Computed values

When hexagonal PtPd [No. 187] is calculated with DFT-PBEsol, the electrical resistivity at 300 K is 17.4 μΩ·cm. When rhombohedral PtCoO2 [No. 166] (strained +4.5% in shear between [1-100] and [11-20]) is calculated with DFT (r2SCAN), the electrical resistivity at 300 K is 3.9 μΩ·cm. As measured, unstrained PtCoO2 (delafossite 3R, R-3m) has a resistivity of 1.8 μΩ cm (single crystal, in the basal plane, 295 K, electrical transport). We ran DFT (r2SCAN) on hexagonal Sc2AsS [No. 194] and found that its electrical resistivity at 300 K is 24.4 μΩ·cm. When hexagonal HfNi6Al [No. 187] is calculated with DFT (r2SCAN), the electrical resistivity at 300 K is 31.5 μΩ·cm. When orthorhombic Sr2AuZn [No. 38] is calculated with DFT (r2SCAN), the electrical resistivity at 300 K is 26.0 μΩ·cm. When orthorhombic TiW3B4 [No. 25] is calculated with DFT (r2SCAN), the electrical resistivity at 300 K is 16.7 μΩ·cm. We ran DFT (r2SCAN) on CaRh3Ga2 [P6/mmm] (on the lattice of LaRh3Ga2) and found that its electrical resistivity at 300 K is 20.5 μΩ·cm. We ran DFT-PBEsol on tetragonal SrMgAg [No. 129] (constrained to the SrMgZn lattice) and found that its electrical resistivity at 300 K is 13.6 μΩ·cm. When tetragonal BaAuMg2Si [No. 107] (constrained to the BaAuIn2Si lattice) is calculated with DFT-PBEsol, the electrical resistivity at 300 K is 17.9 μΩ·cm. We ran DFT (r2SCAN) on La2AgCuSi2 [P-6m2] (remark: doubtful) and found that its electrical resistivity at 300 K is 64.2 μΩ·cm. When tetragonal WPd4 [No. 87] (constrained to the WNi4 lattice) is calculated with DFT (r2SCAN), the electrical resistivity at 300 K is 9.6 μΩ·cm. When tetragonal Hf4RhZn [No. 123] is calculated with DFT (r2SCAN), the electrical resistivity at 300 K is 25.4 μΩ·cm. When trigonal LaAl2B2 [No. 164] (constrained to the LaAl2C2 lattice) is calculated with DFT-PBEsol, the electrical resistivity at 300 K is 17.2 μΩ·cm. When tetragonal SrCuO2 (+3.6% [110] uniaxial strain, lateral dimensions fixed) is calculated with DFT (r2SCAN), the electrical resistivity at 300 K is 16.4 μΩ·cm. When monoclinic TaVW2 [No. 10] (constrained to the TaNbW2 lattice) is calculated with DFT-PBEsol, the electrical resistivity at 300 K is 12.0 μΩ·cm. When cubic Ti2MoCu [No. 225] is calculated with DFT-PBEsol, the electrical resistivity at 300 K is 17.1 μΩ·cm. When Sc2N [R-3m] is calculated with DFT-PBEsol, the electrical resistivity at 300 K is 36.7 μΩ·cm. We ran DFT (r2SCAN) on tetragonal Y2LiSi2 [No. 127] (constrained to the Y2IrSi2 lattice) and found that its electrical resistivity at 300 K is 31.2 μΩ·cm. We ran DFT-PBEsol on orthorhombic Ta2NbB4 [No. 71] and found that its electrical resistivity at 300 K is 8.8 μΩ·cm. When VMoP2 [Pmc21] is calculated with DFT (r2SCAN), the electrical resistivity at 300 K is 72.0 μΩ·cm. We ran DFT-PBEsol on Sc2Cu2Zn [Immm] and found that its electrical resistivity at 300 K is 36.5 μΩ·cm. When HfTiNbZn [P4mm] is calculated with DFT-PBEsol, the electrical resistivity at 300 K is 40.1 μΩ·cm. We ran DFT-PBEsol on Ni4AuGa3 [P4/mmm] and found that its electrical resistivity at 300 K is 16.7 μΩ·cm. When LaIn2Ge2 [P-3m1] is calculated with DFT-PBEsol, the electrical resistivity at 300 K is 57.7 μΩ·cm.